Calculated properties

SrN6 [#11] (ε_[100] = +1%, uniaxial) was studied in HSE06, where its calculated energy gap equals 5.2 eV.
Ti5Si [#189] (pressure: 5 GPa) was studied in RPA@r2SCAN, where its enthalpy relative to the R32 phase equals 39.25 meV/atom.
Within r2SCAN+rVV10, SnY4S7 [#164] is found to have an electron band mass of 0.45 mₑ.
Ni3Fe [#59] (biaxial ε_∥ = -1%, (001) plane) was studied in SevenNet-0 (machine-learned potential), where its mean atomic volume equals 11 Å^3/atom. Experiment gives unstrained Ni3Fe (Pm-3m) a volume of 11.14 Å³/atom (diffraction).
Within PET-OMat-S (machine-learned potential), WTi2Mo2C5 [#160] is found to have a formation energy of -0.3 eV per atom.
Within PET-OMat-S (machine-learned potential), SrMgAl4 [#191] is found to have a mean atomic volume of 23 Å^3/atom.
BeZnSi2As4 [#1] was studied in PBEsol, where its mean atomic volume equals 20 Å^3/atom.
Within PBEsol, Ca2Ni6Cu3Ag [Imm2] (+1.5% uniaxial strain along [001], other dimensions held) is found to have a DOS within ~0.4 eV of E_F of 1.025 states/eV per atom, a strain-induced change in total energy of 1.791 meV/atom and a σ (uniaxial, tension positive) of 2.753 GPa.
Sr2MgO2I2 [#12] was studied in PBEsol, where its formation energy equals -2.3 eV per atom.
Within HSEsol, C16H4Br4N4 [#2] is found to have a calculated smallest valence-to-conduction band gap at the same k-point of 2.283 eV.
VRuCoSi3 [#25] was studied in vdW-DF-cx (remark: doubtful: it includes the strain energy of another functional's geometry), where its formation energy equals -0.4 eV per atom.
C4H12Br4FeP [F-43m] was studied in TASK, where its magnetic moment equals 0.2 μB per atom.
Within SevenNet-0 (machine-learned potential), MoPdTe4 [P21/c] is found to have a Hill-averaged shear modulus G_H of 17.50 GPa, a VRH Young's modulus of 48.23 GPa, a Poisson's ratio (Voigt–Reuss–Hill average) of 0.378, a polycrystalline longitudinal sound velocity of 3.354 km/s, an isotropic aggregate V_S of 1.486 km/s and an elastic Debye temperature θ_D of 171.0 K.
TaNbC2 [#164] was studied in MACE-MPA-0 (machine-learned potential), where its mean atomic volume equals 13 Å^3/atom.
Within revTPSS, Cu10AlIn [#189] is found to have a mean atomic volume of 12 Å^3/atom.
Within PBEsol, MnFe5CoGe [#10] (P2/m site ordering, fraction of unlike pairs = 29%) is found to have a mean atomic volume of 11 Å^3/atom.